Calculated properties

According to optB88-vdW, K2Ce(PO4)2 (I41/amd, No. 141) has an atomic volume of 16.2 Å3/atom. When K2Ce(PO4)2 (I41/amd) is measured, the volume is 15.86 Å³/atom (diffraction).
According to AM05, GaMo4S8 (F-43m, No. 216) has an atomic volume of 17.4 Å3/atom. Experiment gives GaMo4S8 (F-43m) a volume of 17.77 Å³/atom (diffraction).
According to DFT-LDA, BaMn2As2 (I4/mmm, No. 139) has an atomic volume of 18.8 Å3/atom.
According to hybrid DFT (HSE06), FeB-type HfSi (Pnma) has an atomic volume of 17.0 Å3/atom. In experiments on it, the volume is 16.97 Å³/atom (diffraction).
According to B3LYP, Cs2CdGe3Se8 (P212121, No. 19) (remark: it relaxed far from the starting structure) has an atomic volume of 38.4 Å3/atom. When it is measured, the volume is 31.10 Å³/atom (293 K, diffraction).
According to DFT-LDA, H3PO4 (P21/c) has an atomic volume of 9.1 Å3/atom. In the lab, it shows a volume of 9.25 Å³/atom (295 K, diffraction).
At the rev-vdW-DF2 level, eta-AuSn4 (Ccce, No. 68) shows an atomic volume of 25.8 Å3/atom. Experimentally, AuSn4 (Aea2) has a volume of 24.84 Å³/atom (diffraction).
According to revPBE, C54-TiSi2 has an atomic volume of 14.4 Å3/atom. When TiSi2 (Fddd) is measured, the volume is 14.14 Å³/atom (diffraction).
According to r2SCAN+D3, TlInP2Se6 (P-1, No. 2) (remark: D3 may have made this false) has an atomic volume of 26.8 Å3/atom. As measured, TlInP2Se6 (P-1) has a volume of 26.06 Å³/atom (175 K, diffraction).
According to HSE06+D3, NaBa4Sb3O12 (Im-3m, No. 229) has an atomic volume of 13.8 Å3/atom. Experimentally, NaBa4Sb3O12 (Im-3m) has a volume of 14.18 Å³/atom (298 K, diffraction).
At the PBE0 level, inverse spinel Fe3O4 shows an atomic volume of 10.6 Å3/atom. As measured, Fe3O4 (Fd-3m) has a volume of 10.58 Å³/atom (293 K, diffraction).
At the r2SCAN+D4 level, Os2Si3 (Pbcn) shows an atomic volume of 13.9 Å3/atom. Measurements on it find a volume of 13.74 Å³/atom (diffraction).
According to rVV10, Na3Sn2ClF6 (R-3c, No. 167) has an atomic volume of 17.1 Å3/atom.
At the AFQMC level, LiN3 (C2/m, No. 12) (on the r2SCAN structure) (remark: in a supercell of 12 atoms, carried to the infinite crystal by the RPA) shows an atomic volume of 10.6 Å3/atom.
According to hybrid DFT (HSE06), Bi3(TeO6)(BO3) (P63, No. 173) has an atomic volume of 14.2 Å3/atom. Experimentally, it has a volume of 13.97 Å³/atom (293 K, diffraction).
At the PBE+D3 level, Tl2Hg3Se4 (C2/c, No. 15) shows an atomic volume of 27.8 Å3/atom. Measurements on Tl2Hg3Se4 (C2/c) find a volume of 27.26 Å³/atom (293 K, diffraction).